compound & symmetry & system & method & computed bandgap energy [eV] & experiment \\
\hline
ZnIn$_2$Te$_4$ & I$\bar{4}$, no. 82 & (001) in-plane biaxial strain of +1% & HSE06@PBE & 1.65 & unstrained ZnIn2Te4 (I-4): band gap 1.4 eV (roughly, a direct gap, at an unstated temperature, by optical absorption) \\